Simulation summary

1. Rb2KTlBr4 in P2/m: LDA atomic volume 35 A^3/atom
2. LaRu2Si2N in I4/mmm, uniaxial strain ∥ [110]: +3%, transverse dimensions constant: r²SCAN lowest zone-centre optic mode frequency (negative when imaginary) 23.93 1/cm
3. PbAt2 in P63mc, -1.2% uniaxial strain along [11-20]: r2SCAN+rVV10 calculated direct band gap 1.851 eV
4. TaVIr6Al4 in I4/mmm, -1.2% [001] uniaxial strain: SevenNet-0 (machine-learned potential) (remark: without LO-TO splitting) highest optical phonon frequency at Γ 386 1/cm
5. LiBa4CuC2O10 in I-42m, +0.75% [100] uniaxial strain: M06-2X calculated bandgap energy 6.1 eV
6. InGaSbAs in P4/nmm: r2SCAN+SOC formation energy per atom 0.0 eV/atom
7. β-ZrSi in Cmcm: PBEsol lowest zone-centre optic mode frequency (negative when imaginary) 162.9 1/cm
8. IrPtSi2 in Pmn2_1: PBEsol (remark: without LO-TO splitting) highest optical phonon frequency at Γ 448 1/cm
9. LiRuF6 in P312: CHGNet 0.3.0 (machine-learned potential) lowest zone-centre optic mode frequency (negative when imaginary) 71.12 1/cm
10. Cd5S3Se2 in I-4m2: r²SCAN formation energy per atom -0.8 eV/atom
11. CdIn2SnO6 in R3, +1.5% [1-100] uniaxial strain: r²SCAN calculated bandgap energy 1.6 eV
12. Ga4PAs2Sb in I-4, -2% [110] uniaxial strain: r²SCAN (remark: without LO-TO splitting) highest optical phonon frequency at Γ 346 1/cm
13. La2Rh4NiPtB2 in I4/mmm: r²SCAN (remark: without LO-TO splitting) highest optical phonon frequency at Γ 609 1/cm
14. KTlCu2Cl4 in I222: HSE06 (remark: doubtful) m_e* 0.69 mₑ
15. PdRh2Zn in I-4m2: PBEsol bulk modulus B 224 GPa
16. SrBiBS4 in C2/m, ε_biax = +2.4% in the (100) plane, all other strains zero: MACE-MPA-0 (machine-learned potential) strain energy 5.612 meV per atom, ⟨σ_∥⟩ (tension positive) 1.451 GPa
17. tetragonal PbTiO3: LAK atomic volume 14 A^3/atom [experiment: volume 12.67 Å³/atom (158 K, diffraction)]
18. Ti5Pd in Cmmm: MS-PBEl (remark: doubtful: it includes the strain energy of another functional's geometry) formation energy per atom -0.2 eV/atom
19. Hf2WAl3 in R-3m: LDA (VWN) near-Fermi-level density of states (DOS, window half-width ≈ 0.2 eV) 0.672 states/eV per atom
20. YSn3Sb4 in Pm-3m: PBEsol (remark: doubtful) Hill-averaged shear modulus G_H 17.94 GPa, modulus of elasticity (Hill average) 48.86 GPa, ν (Hill average) 0.361
21. Ag3Pd in Pm-3m, on the lattice of Ag3Cu: r²SCAN (remark: without LO-TO splitting) highest optical phonon frequency at Γ 200 1/cm
22. Y2Pt3Zn in R-3m: MACE-MPA-0 (machine-learned potential) formation energy per atom -1.0 eV/atom
23. SrAgPtSi2 in I-4m2: SevenNet-l3i5 (machine-learned potential) bulk modulus B 94 GPa
24. Li2MgGa in Fm-3m: r²SCAN λ_ep 0.463, electron mean free path (EMFP) at 300 K 10.83 nm
25. hexagonal delafossite YCuO2, +0.5% equibiaxial strain in (0001): r²SCAN lattice parameter a 3.551 Å, lattice constant c 11.29 Å, density 4.968 g/cc, ⟨d_NN⟩ 1.927 Å, shortest O–X distance (X in the first shell) 1.807 Å, longest center-to-vertex distance in the O coordination polyhedron 1.807 Å [experiment: unstrained YCuO2 (P63/mmc): a = 3.522, c = 11.42 Å (powder)]
26. MgCdSi2Sb4 in I-4: PBEsol lattice parameter a 6.331 Å, lattice constant c 11.89 Å, density 4.737 g/cc, ⟨d_NN⟩ 2.637 Å
27. K2PtCl4 in P4/mmm: rVV10 calculated direct band gap 1.734 eV
28. LaAg3Si in I4mm: HSE06 atomic volume 22 A^3/atom
29. Si3CGe2 in I-4m2: r2SCAN-L atomic volume 17 A^3/atom
30. LaBr2I in R-3m: LDA directionally averaged hole effective mass (harmonic mean) 1.019 mₑ
31. half-Heusler NbRhSn, +1.5% [111] uniaxial strain: GW (G0W0 from HSE06) calculated bandgap energy 1.0 eV
32. CaZnGa2Al in I-4m2, +1.5% equibiaxial strain in (001): BEEF-vdW near-Fermi-level density of states (DOS, window half-width ≈ 0.2 eV) 0.240 states/eV per atom, strain energy 2.629 meV per atom, ⟨σ_∥⟩ (tension positive) 1.601 GPa